DFT results

At the r2SCAN meta-GGA level, Ca2FeN2 [No. 72] shows an E_f of -0.6 eV per atom.
At the r2SCAN+rVV10 level, BaCu6As2 [No. 123] shows an E_f of -0.3 eV per atom.
At the r2SCAN meta-GGA level, Ni4TeSe3 [No. 25] shows an E_f of -0.3 eV per atom.
According to GGA-PBE, Pt2Al5O10H3 [No. 166] has an E_f of -2.1 eV per atom.
According to r2SCAN meta-GGA, Zr5VSb3 [No. 193] has an E_f of -0.6 eV per atom.
At the r2SCAN+U level, Fe2TeF4 [No. 139] shows an E_f of -1.8 eV per atom.
At the r2SCAN meta-GGA level, Mn3F8 [No. 2] shows an E_f of -2.8 eV per atom.
At the HSEsol level, Ca2CuZn2P3 [No. 194] shows an E_f of -0.9 eV per atom.
At the r2SCAN meta-GGA level, Ho3WN4 [No. 221] shows an E_f of -1.4 eV per atom.
According to r2SCAN+rVV10, beryllium arsenide [No. 206] has an E_f of -0.1 eV per atom.
According to r2SCAN meta-GGA, W3FeB3 [No. 63] has an E_f of -0.4 eV per atom.
According to GGA-PBE, Bi2O2Se [I4/mmm] has an E_f of -1.0 eV per atom. In the lab, Bi2O2Se (I4/mmm) shows a formation enthalpy of -438 kJ/mol (give or take 0.035, at 298 K, from decomposition pressures).
At the r2SCAN+rVV10 level, Tl2HgBr4 [No. 227] shows an E_f of -0.7 eV per atom.
At the GGA-PBE level, niobium monoboride [No. 62] shows an E_f of -0.8 eV per atom.
At the r2SCAN meta-GGA level, CsMnHfAsS2 [Cmcm] shows an E_f of -1.3 eV per atom.
At the r2SCAN meta-GGA level, Th3P4-type U3As4 [No. 220] shows an E_f of -1.1 eV per atom. As measured, U3As4 (I-43d) has a formation enthalpy of -720 kJ/mol (298 K).